First-principles data

TmAg₂B₂C (I4/mmm, tetragonal), on the lattice of TmNi2B2C by GGA-PBE → mean NN distance 1.818 Å, mean distance d_avg of the 4 nearest atoms from the Ag site 2.151 Å
SnGe3O8 (Immm), -0.8% uniaxial strain along [010] by rigid-ion Morse (force field) → total energy per atom referenced to zero strain 0.826 meV atom⁻¹, tension-positive uniaxial stress -3.321 GPa
Lu2Ni3Si5 (Ibam), +1% uniaxial strain along [010] by GGA-PBE → computed band-gap energy 0.00 eV
W₃MoSe₄Te₃S (Pm, monoclinic), +3.38% shear strain between [100] and [010] by PET-MAD-S 1.6+D3(BJ) (machine-learned potential) → total energy per atom referenced to zero strain 5.244 meV atom⁻¹, shear component of the stress tensor 2.200 GPa
Sr2TiZrO6 (P4/mmm) by GGA-PBEsol → cell volume per atom 13.0 Å³ per atom
AlN, sheet by DFT-LDA → ionisation energy 5.64 eV
ordered Si₀.₂₅Ge₀.₇₅ (Cmcm, orthorhombic) by DFT-LDA → cell volume per atom 21.8 Å³ per atom
bcc Au by EAM (force field) → VRH shear modulus G 16.31 GPa, polycrystalline Young's modulus (Hill) 47.38 GPa, ΔE vs. FCC 20.55 meV atom⁻¹; vs experiment: Au (Fm-3m): shear modulus 28.5 GPa (polycrystal, hard-drawn), Young's modulus 77 GPa (298 K, commercially pure)
Cd4Zn2SSe5 (P3m1) by GGA-PBEsol → computed lowest direct bandgap 0.598 eV
2H-CuGaO2 (P63/mmc) by GGA-PBEsol → εs 10.4
3C-SiC, +4.5% biaxial strain in the (001) plane by Tersoff (force field) → cell volume per atom 10.9 Å³ per atom; vs experiment: unstrained SiC (F-43m): volume 10.35 Å³/atom (diffraction)
lonsdaleite (C) by GFN1-xTB (tight binding) → VRH shear modulus G 513.4 GPa, polycrystalline Young's modulus (Hill) 1164 GPa, single-crystal elastic constant C11 1258 GPa, single-crystal elastic constant C12 215.1 GPa, single-crystal elastic constant C13 94.82 GPa, single-crystal elastic constant C33 1437 GPa; vs experiment: C (diamond, Fd-3m): shear modulus 533.4 GPa (isotropic average), Young's modulus 1141 GPa (indenter tip)
ordered Na₀.₅Li₀.₅Br (P4/mmm, tetragonal) by GW (G₀W₀@PBE) → computed lowest direct bandgap 6.942 eV
In₂NP (Pmc2₁, orthorhombic), -1% uniaxial strain along [100] by DFT-LDA (remark: doubtful: the gap is so narrow that the bands may be crossed or inverted) → computed lowest direct bandgap 0.200 eV
V6PN2 (P-31m), P-31m order with 33% unlike pairs by GGA-PBEsol → DOS within ~0.4 eV of EF 0.775 states/eV per atom
NiZn (R-3m, rhombohedral) by GGA-PBEsol → cell volume per atom 11.6 Å³ per atom; vs experiment: NiZn (Pm-3m): volume 12.30 Å³/atom (diffraction)
ZnSnN₂ (Cm, monoclinic) by r²SCAN → energy relative to the Pna21 ordering 119.9 meV atom⁻¹
Ba₂HfTiSe₆ (P-3m1, trigonal) by GGA-PBEsol → computed band-gap energy 0.00 eV
Sc₃RuC₄ (Immm, orthorhombic) by r²SCAN → cell volume per atom 11.5 Å³ per atom; vs experiment: volume 11.51 Å³/atom (293 K, diffraction)
ordered Ge₀.₅Si₂.₅N₄ (Pm, monoclinic), +0.75% biaxial strain in the (001) plane by GGA-PBE → hole effective mass (harmonic mean over directions) 1.093 m0, total energy per atom referenced to zero strain 1.608 meV atom⁻¹, mean in-plane stress σ∥ (positive = tensile) 3.166 GPa
CoSO₄F (C2/c, monoclinic) by PBE+U → net magnetization 0.00 Bohr magnetons per atom
Ba₄Ti₃O₁₀ (Cmce, orthorhombic) by GGA-PBEsol → computed band-gap energy 1.91 eV
PbMg₂Se₃ (P-3m1, trigonal) by GGA-PBE (remark: doubtful) → εs 36.8
C11b NbSi2 (I4/mmm), -0.5% biaxial strain in the (001) plane by PET-OMat-S (machine-learned potential) → cell volume per atom 14.8 Å³ per atom; vs experiment: unstrained NbSi2 (P6222): volume 14.60 Å³/atom (diffraction)
Cd₃Mg₄S₄Se₃ (R3m, rhombohedral), -1.2% biaxial strain in the (11-20) plane by DFT-LDA → effective mass of electrons 0.16 m0
SnTe₂ (P6₃mc, hexagonal) by DFT-LDA (remark: doubtful) → DOS within ~0.2 eV of EF 0.574 states/eV per atom
Mg2SnGeO6 (R3) by r2SCAN+D3(BJ) → effective mass of electrons 0.33 m0
YSc2N3 (P-3m1) by PW91 (remark: doubtful: it includes the strain energy of another functional's geometry) → formation enthalpy -1.86 eV atom⁻¹
NiZnSn2 (P-3m1), -1.5% biaxial strain in the (11-20) plane, other dimensions held by GGA-PBEsol → computed band-gap energy 0.00 eV
AgBSi (P6₃/mmc, hexagonal) by GGA-PBEsol → unit cell dimension a 3.426 Å, length of lattice vector c 8.079 Å, ρ 5.935 g/cc, mean NN distance 2.261 Å
WSSe, 2D slab, -0.75% biaxial strain in its plane by MS2 → total energy per atom referenced to zero strain 1.929 meV atom⁻¹, average in-plane stress (tensile positive) -1.322 N/m
Ag₂PdSn (P3m1, trigonal) by PET-OMat-S (machine-learned potential) → lowest zone-center optical phonon frequency (negative if imaginary) 48.01 1/cm